Computed values

r2SCAN meta-GGA gives Sr2Pd12Ga7 (space group P-6) a crystal density of 9.03 g cm⁻³, an energy relative to competing phases of 35 meV per atom, an atomization energy per atom of 4.17 eV/atom and a Fermi-level density of states of 0.33 per eV per atom. learned potential, on a structure that it relaxed and DFT didn't predicts that the (001) Ba3Ir2O7 surface (space group I4/mmm) (slab: large) has a H adsorption energy from a machine-learned potential (geometry optimized with that potential, not DFT) of 0.366 eV, an E_ads of CO (MLIP energy and geometry, no DFT relaxation) of -0.21 eV and an E_ads(H) − E_ads(CO) (ML potential energies and geometry, not DFT-relaxed) of 0.57 eV. HSE06 hybrid DFT gives Ba3ZrNb2O9 (space group P-3m1) (remark: the magnetic order is undecided) a net magnetization of 0.00 μB per atom. r²SCAN+U+rVV10 gives Ba16BeMn7I48 (space group P-1) an atomic volume of 39.7 Å³ per atom. r²SCAN+rVV10 predicts that Hf6N5 (space group C2/m) has a crystal density of 13.76 g cm⁻³, an energy relative to competing phases of 38 meV per atom, an atomization energy per atom of 7.65 eV/atom and a Fermi-level density of states of 0.33 per eV per atom. HSE06 hybrid DFT gives Sr2PbO4 (space group Pbam) a calculated band gap of 2.63 eV. Measurements on Sr2PbO4 (Pbam) find a band gap of 1.75 eV (orthorhombic Pbam, powder, 300 K, UV-Vis diffuse reflectance). HSE06 hybrid DFT gives Zn7Be8RhS16 (space group P1) a calculated band gap of 1.74 eV. r2SCAN meta-GGA gives the (130) surface of Zr3AlO (space group Cmcm) (remark: on (130), next to Zr) a r2SCAN E_act for H2_ads dissociation of 0.05 eV and an energy of the H2 dissociation transition state with the r2SCAN functional of -0.46 eV. r²SCAN+rVV10 gives PdRu2Nb4Te12 (space group C2/m) an E_f of -0.46 eV/atom. r²SCAN0 gives La2Si3O9 (space group P63/m) an atomic volume of 14.4 Å³ per atom. r²SCAN+U gives Y7AlCr8Te8O48 (space group P-1) a net magnetization of 0.00 μB per atom. DD-RSH-CAM with spin-orbit coupling predicts that SrCaLaBiO6 (space group Pc) has a calculated DD-RSH-CAM direct–fundamental gap difference Eg,dir − Eg of 0.24 eV. r2SCAN meta-GGA gives LaCuSi (space group P63/mmc) an E_f of -0.67 eV/atom. r2SCAN meta-GGA gives a neutral missing C atom (v_C) in Ta2NbC3 (space group P-3m1) (C-rich) a formation energy of 0.37 eV. r2SCAN meta-GGA predicts that KPt6AgB2 (space group P6/mmm) has an E_f of -0.30 eV/atom. r2SCAN meta-GGA predicts that Al16Sn7VO32 (space group Cm) has a calculated band gap of 1.72 eV. r2SCAN meta-GGA gives the (010) Ba6Sb3O2 surface (space group C2/m) a surface energy per unit area of 0.35 J m⁻². r²SCAN+rVV10 gives MgHg4Te5 (space group P3m1) a crystal density of 7.05 g cm⁻³, an energy relative to competing phases of 11 meV per atom and an atomization energy per atom of 2.05 eV/atom. HSE06 hybrid DFT gives Rb2CuTaS4 (space group Fddd) a calculated lowest direct bandgap of 3.60 eV. r2SCAN meta-GGA predicts that the (121) BaCu2In5 surface (space group Immm) has a surface energy per unit area of 0.67 J m⁻². r2SCAN meta-GGA predicts that HoRh2Si2 (space group I4/mmm) has an atomic volume of 16.1 Å³ per atom. Measurements on HoRh2Si2 (I4/mmm) find a volume of 15.94 Å³/atom (diffraction). r2SCAN meta-GGA gives the (101) TaFeSi surface (space group Pnma) an E_vac − EF of 4.33 eV. r2SCAN meta-GGA gives Bi8Zn16V7SbO48 (space group P1) a net magnetization of 0.00 μB per atom. HSE06+D3 gives ZnSiSb2 (space group I-42d) a net magnetization of 0.00 μB per atom.